{"formula": "La2Pt3Ag3", "sg": "Amm2, #38", "xc": "DFT-r2SCAN", "average volume per atom [Å3/atom]": 21.3}
{"formula": "BaZrNi2Sb2", "sg": "R3m", "xc": "SevenNet-0 (machine-learned potential)", "average volume per atom [Å3/atom]": 24.8}
{"formula": "C4H4N8", "sg": "P2_1/c, #14", "case": "at 2 GPa", "xc": "rVV10", "average volume per atom [Å3/atom]": 9.2, "lab value": "C4H4N8 (P21/c) at ambient pressure: volume = 10.39 Å³/atom (93 K, diffraction)"}
{"formula": "Sr2AgAuBi2", "sg": "P-4m2, #115", "case": "-2% uniaxial strain along [100]", "xc": "DFT-HSE06", "average volume per atom [Å3/atom]": 30.3}